First-principles data

crystal  symmetry  theory  calculated smallest direct gap [eV]  experiment
HfO2  Pbcn, no. 60  GW (G0W0 from r²SCAN)  6.827  HfO2 (monoclinic, P21/c): smallest direct gap 5.61 eV (powder, 300 K, diffuse reflectance)
Cl  C2/m, no. 12  DD-RSH-CAM  6.379  -